How well do first-principles methods describe CsGaTe2 (C2/c)?

### Volume
| source | value | notes |
|---|---|---|
| expt. | 38.40 Å³/atom | diffraction |
| r²SCAN | 40.21 Å³/atom | calculated |
| PET-MAD-S 1.6 (machine-learned potential) | 39.95 Å³/atom | calculated |
| vdW-DF-cx | 38.69 Å³/atom | calculated |
| GGA-PBEsol | 38.51 Å³/atom | calculated |
| r²SCAN+rVV10 | 38.91 Å³/atom | calculated |